Simulation summary

HfZrO4 [Pc], -2.4% biaxial strain in the (001) plane, other dimensions held by HSE06@PBE -> computed min. direct gap 6.253 eV
GaAlB2N4 [P3m1], -1.5% biaxial strain in the (0001) plane by DFT-PBEsol -> lattice strain perpendicular to the (0001) planes 0.427 %
LaAlSc2O6 [P-3m1] by DFT-PBEsol -> cell volume per atom 13.0 Å3/atom
MgSiNi3 [Pm-3m] by DFT-PBE -> DOS within ~0.2 eV of EF 0.605 states/eV per atom, elastic constant C11 270.4 GPa, elastic constant C12 20.96 GPa, elastic constant C44 -6.05 GPa, ħω_p (directional average) 3.687 eV, direction-averaged ρλ 15.01 10⁻¹⁶ Ω m²
WN (tungsten mononitride) [P6_3mc] by SCAN -> DOS within ~0.4 eV of EF 0.362 states/eV per atom
NaInTe2 [I4/mcm] by DFT-PBE -> lowest q = 0 optical phonon frequency ν_opt (minus sign if imaginary) 33.23 1/cm
InGaN2 [P3m1], 4 GPa by HSEsol -> computed min. direct gap 1.351 eV [measured: In0.5Ga0.5N (alloy, wurtzite, P63mc): band gap = 1.75 eV (film, 295 K, optical absorption)]
Li3V3S5Se [Cm], +0.75% (001) biaxial strain by DFT-PBEsol -> computed band gap Eg 0.00 eV